DFT results

tetragonal Y2BiO2 (I4/mmm) (+2.4% biaxial (100) strain at constant perpendicular cell length) was studied in r2SCAN meta-GGA, where its mean nearest-neighbour distance equals 2.512 angstrom, its smallest first-neighbour distance of yttrium equals 2.231 angstrom and its longest Y bond length in the first coordination shell equals 2.255 angstrom. tetragonal KPt2P2 (I4/mmm) was studied in HSE06 hybrid DFT, where its computed VBM–CBM gap equals 0.00 eV. Within HSE06 hybrid DFT, monoclinic Ga2Al3As5 (Cm) is found to have a computed VBM–CBM gap of 2.08 eV. trigonal CsGeSbI6 (P312) was studied in r2SCAN meta-GGA, where its volume per atom equals 50.7 A^3/atom. Within MACE-MPA-0 (machine-learned potential), hexagonal Ta6As5P (P-62m) is found to have an E_f of -0.55 eV atom⁻¹. Within LAK, ε-hafnium dihydride (I4/mmm) is found to have a computed VBM–CBM gap of 0.00 eV. AuCu2VSe4 (P-42m) was studied in PET-MAD-S 1.6 (machine-learned potential), where its c44 equals 13.81 GPa, its Poisson's ratio νH in the Hill approximation equals 0.272, its longitudinal acoustic velocity (polycrystalline average) equals 3.174 km s⁻¹, its transverse elastic wave velocity in the polycrystal equals 1.777 km s⁻¹ and its θD from elastic constants equals 206.6 K. Within r2SCAN+rVV10, LuCoC2 (Amm2) is found to have a volume per atom of 11.2 A^3/atom. cubic iridium dioxide (IrO2) (Pa-3) was studied in rev-vdW-DF2, where its volume per atom equals 9.9 A^3/atom. As measured, IrO2 (P42/mnm) has a volume of 10.68 Å³/atom (diffraction). orthorhombic copper zinc silicon sulfide (Cu2ZnSiS4) (Pmn21) (uniaxially strained by +2.25% along [001]) was studied in PET-MAD-S 1.6 (machine-learned potential), where its strain-induced change in total energy equals 3.961 meV atom⁻¹ and its uniaxial stress (+ tensile, − compressive) equals 3.127 GPa. Ba2Zn4Bi3P (C222) was studied in PET-MAD-S 1.6 (machine-learned potential) (remark: doubtful: it relaxed to a cell whose proportions differ from the given one's by over 8%), where its volume per atom equals 26.3 A^3/atom. Within DFT (PBEsol), trigonal CaLaZnCu (P3m1) is found to have a c-axis resistivity–mean free path product of 21.99 10⁻¹⁶ Ω m², a Poisson's ratio νH in the Hill approximation of 0.302, a longitudinal acoustic velocity (polycrystalline average) of 3.945 km s⁻¹, a transverse elastic wave velocity in the polycrystal of 2.100 km s⁻¹ and a θD from elastic constants of 237.9 K.